Computed values

## AlGa$_{3}$P$_{2}$Sb$_{2}$ in Cm
SOGGA11 results
calculated band gap: 0.00 eV

## Y$_{5}$P$_{4}$S, (100) slab, approximately 9 Å thick, {310} in cubic notation
HSE03 results
calculated band gap: 0.00 eV

## TeO3 in C2/m
r²SCAN+D3(BJ) results
electron effective mass: 0.46 m_e

## Pt$_{2}$Fe$_{2}$Zr$_{4}$Sb$_{3}$As in C2
GGA-PBEsol results
formation energy: -0.85 eV/atom

## (10$\bar{1}$0) Cu$_{4}$Sc$_{3}$Si$_{2}$ surface in P$\bar{6}$2m, 11.0 Å thin film
GGA-PBEsol results
work function: 3.56 eV

## TlPd$_{3}$H in Pm$\bar{3}$m, V$_{Pd}^{0}$, supercell of 40 atoms
r²SCAN results
mean outward shift of the defect site's first shell of neighbours: 0.105 Å
largest shift of a host atom: 0.105 Å

## (001) Sn$_{3}$HgSbAs surface in P2$_{1}$/m, 8.9 Å thin film
HSE results
remark: doubtful: it includes the strain energy of another functional's geometry
surface energy: 0.30 J/m2

## IrFeTi$_{2}$ in P4/mmm, V$_{Fe}^{0}$, relative to the pure elements, supercell of 32 atoms
GGA-PBEsol results
formation energy: 1.28 eV

## BaCaPt in P4/nmm
MACE-MPA-0 (machine-learned potential) results
elastic constant C44: 15.24 GPa
Poisson's ratio (Hill average): 0.352
longitudinal speed of sound in a polycrystal: 2.744 km/s
transverse speed of sound in a polycrystal: 1.312 km/s
elastic Debye temperature: 138.3 K

## (11$\bar{2}$0) ZnRbP surface in P6$_{3}$/mmc, 4.1 Å thin film
r²SCAN+D4 results
ionization potential: 3.06 eV

## Sn$_{5}$Ge$_{4}$Si$_{3}$ in Cm, V$_{Si}^{0}$ (next to 3 Ge and 1 Si), relative to the pure elements, supercell of 36 atoms
r²SCAN results
formation energy: 0.24 eV

## HfAgGe2 in P4/nmm, (100) surface, 9.6 Å film
HSE results
calculated band gap: 0.00 eV

## Sn$_{2}$SSe$_{3}$ in R$\bar{3}$m, 2D form, thickness 1 layer
HSEsol results
calculated smallest direct gap: 1.520 eV

## FeMn2S4 in Cm, neutral Fe interstitial, 28-atom cell
GGA-PBEsol results
density of states within about 0.4 eV of the Fermi level: 0.769 states/eV per atom
spin polarisation near the Fermi level: 9.48 %
net spin moment of the cell: 3.549 μB
largest spin moment on one atom: 3.500 μB

## Ba4PtPdBr2 in P2/m, neutral Pd-on-Br antisite (site 2 of 2), 32-atom cell
r²SCAN+SOC results
density of states within about 0.4 eV of the Fermi level: 0.500 states/eV per atom

## B2 ZnSc in Pm$\bar{3}$m
DFT-LDA results
remark: doubtful: it includes the strain energy of another functional's geometry
formation energy: -0.31 eV/atom
measured: formation enthalpy -83 kJ/mol (298 K, high-temperature direct synthesis calorimetry)